## AgCo₃ (Pmmm, No. 47)
EAM (force field) results
remark: without LO-TO splitting
highest phonon wavenumber at q = 0 (without LO–TO splitting): 277 cm^-1

## Bi₄Se₃Te₃, 2D slab, keeping the Bi₄S₃Te₃ lattice
PET-OMat-S+D3(BJ) (machine-learned potential) results
remark: without LO-TO splitting
highest phonon wavenumber at q = 0 (without LO–TO splitting): 183 cm^-1

## Y2InN3 (Immm)
PBE results
remark: without LO-TO splitting
highest phonon wavenumber at q = 0 (without LO–TO splitting): 495 cm^-1

## Y2Pt2BiSb (R3m)
PET-OMat-S (machine-learned potential) results
remark: without LO-TO splitting
highest phonon wavenumber at q = 0 (without LO–TO splitting): 190 cm^-1

## Cs₂AgBiCl₆ (Fm3̄m, No. 225), keeping the Cs₂AgInCl₆ lattice
PBE results
remark: without LO-TO splitting
highest phonon wavenumber at q = 0 (without LO–TO splitting): 289 cm^-1
lab value: unstrained Cs2AgBiCl6 (Fm-3m): highest zone-centre phonon = 280 cm⁻¹ (single crystal, Raman spectroscopy at 532 nm)

## B2 MgSc (Pm-3m), -1% uniaxial strain along [110]
PBEsol results
remark: without LO-TO splitting
highest phonon wavenumber at q = 0 (without LO–TO splitting): 268 cm^-1

## Pb2TiZrO6 (P4/mmm)
SevenNet-l3i5 (machine-learned potential) results
remark: without LO-TO splitting
highest phonon wavenumber at q = 0 (without LO–TO splitting): 764 cm^-1

## SrAl2HfO6 (R32)
PBE results
remark: without LO-TO splitting
highest phonon wavenumber at q = 0 (without LO–TO splitting): 762 cm^-1

## Cd₂SSe (P4̄m2, No. 115), (001) biaxial strain, ε∥ = +3%, ε⊥ = 0
PET-OMat-S (machine-learned potential) results
remark: without LO-TO splitting
highest phonon wavenumber at q = 0 (without LO–TO splitting): 211 cm^-1

## 1T-HfSe2 (P-3m1), -0.8% uniaxial strain along [11-20]
PET-MAD-S 1.6+D3(BJ) (machine-learned potential) results
remark: without LO-TO splitting
highest phonon wavenumber at q = 0 (without LO–TO splitting): 233 cm^-1

## ScTi₆V (P6̄m2, No. 187)
PET-OMAD-S (machine-learned potential) results
remark: without LO-TO splitting
highest phonon wavenumber at q = 0 (without LO–TO splitting): 286 cm^-1

## RhNi₂Cu (Cmmm, No. 65)
MACE-MPA-0 (machine-learned potential) results
remark: without LO-TO splitting
highest phonon wavenumber at q = 0 (without LO–TO splitting): 259 cm^-1